Simulation summary

cubic lead metastannate in Fd3̄m, cubic by r2SCAN → volume per atom 15.0 Å^3/atom; vs measured: volume = 15.39 Å³/atom (diffraction)
ZrPd5Ga2 in I4/mmm, interstitial H by r2SCAN → binding energy of an extra hydrogen atom to the host lattice -0.36 eV, relaxation volume of one H interstitial 3.3 Å³, change in total magnetization of the cell upon insertion of one H atom 0.00 μB